Calculated properties

When SD-Li2PO2N is calculated with r²SCAN+rVV10, the net magnetic moment is 0.00 μB per atom.
We ran r²SCAN+U on the barium titanium niobium oxide Ba2Ti3Nb4O18 (#14) and found that its shear modulus is 58 GPa and its Young's modulus is 149 GPa.
When Tm2AgIn intermetallic (#123) is calculated with r2SCAN, the volume is 23.9 Å³ per atom.
We ran r2SCAN on the (112) face of Hf3CuGa3 intermetallic (#63) and found that its work function is 4.16 eV.
We ran r2SCAN on Ca2Rh3In (R-3m) and found that its formation energy is -0.52 eV per atom.
We ran r2SCAN on the (110) face of AgCuHgSnTe4 (#82) and found that its surface energy is 0.33 J/m².
We ran HSE06 on Bi2Ge2O7 (#12) and found that its calculated least direct gap is 3.16 eV and its calculated band gap with spin-orbit coupling is 2.77 eV.
When the tantalum niobium carbide TaNb2C3 (#12) is calculated with PBEsol, the net magnetic moment is 0.00 μB per atom.
Experiment gives LaNi2P2 (I4/mmm) a volume of 15.47 Å³/atom (diffraction). When the lanthanum nickel phosphide LaNi2P2 (#139) is calculated with r2SCAN, the volume is 16.0 Å³ per atom.
We ran r2SCAN on PtZn2Al intermetallic (#194) and found that its volume is 15.4 Å³ per atom.
When Sc2InS4 (C2/m) is calculated with r²SCANh, the volume is 22.6 Å³ per atom.
We ran r2SCAN on Tb2Co2Ni15 (R-3m) and found that its shear modulus is 89 GPa and its Young's modulus is 228 GPa.